Ru2GeHf (P4/mmm, #123) | DFT-PBEsol | incompressibility 225 GPa
InAl3As4 (R3m) | PET-OMAD-S (machine-learned potential) | incompressibility 63 GPa
hcp cadmium (P63/mmc, #194) | r2SCAN+rVV10 | incompressibility 56 GPa [lab value: bulk modulus 44.8 GPa (isothermal, piston-cylinder compression)]
NiAs-type titanium monosulfide | DFT-PBEsol | incompressibility 154 GPa
A15 V3Au (Pm-3n, #223) | PET-OMAD-S (machine-learned potential) | incompressibility 195 GPa
zinc-blende BeSe (F-43m) | DFT-PBEsol | incompressibility 80 GPa [lab value: bulk modulus 92.2 GPa (zinc blende (B3), powder, 300 K)]
La4PTe3 (Pm-3m, #221) | PET-OMAD-S (machine-learned potential) | incompressibility 54 GPa
La4SbP3 (Pm-3m) | PET-OMAD-S (machine-learned potential) | incompressibility 76 GPa
alpha-scandium | DFT-PBE | incompressibility 55 GPa [lab value: bulk modulus 56.7 GPa (298 K)]
lithium antimonide (Fm-3m, #225), at 1.5 GPa | DFT-PBEsol | incompressibility 40 GPa
lithium calcium germanate (I-42m, #121), +4.5% biaxial strain in the (001) plane | DFT-PBEsol | incompressibility 73 GPa
hexagonal rubidium antimonide (P63/mmc, #194) | DFT-PBEsol | incompressibility 11 GPa
AlB2-type zirconium diboride | DFT-PBEsol | incompressibility 251 GPa [lab value: bulk modulus 215 GPa (AlB2 type)]
Pt2Al3 (P-3m1, #164) | DFT-PBEsol | incompressibility 167 GPa
rutile germanium dioxide (P42/mnm, #136) | PET-OMAD-S (machine-learned potential) | incompressibility 228 GPa [lab value: bulk modulus 247 GPa (powder, diamond-anvil X-ray diffraction)]
AlCu (R-3m) | DFT-PBEsol | incompressibility 120 GPa
CaAlSiH (P3m1, #156) | PET-OMAD-S (machine-learned potential) | incompressibility 55 GPa
sellaite (magnesium fluoride) | DFT-PBEsol | incompressibility 101 GPa [lab value: bulk modulus 99.1 GPa]
rock-salt cesium hydride (Fm-3m, #225) | DFT-PBEsol | incompressibility 10 GPa [lab value: bulk modulus 8.1 GPa (Equation of state fit to V(P) over 0-0.8 GPa)]
NbPt2 (Immm, #71) | DFT-PBEsol | incompressibility 275 GPa
TiAl3-type InPd3 (I4/mmm) | PET-OMAD-S (machine-learned potential) | incompressibility 161 GPa
Mo2AsP (P-6m2, #187) | PET-OMAD-S (machine-learned potential) | incompressibility 201 GPa
GaBP2 (P-4m2) | SevenNet-l3i5 (machine-learned potential) | incompressibility 136 GPa
zinc-blende GaN (F-43m) | SevenNet-0 (machine-learned potential) | incompressibility 183 GPa [lab value: GaN (hexagonal, P63mc): bulk modulus 188 GPa]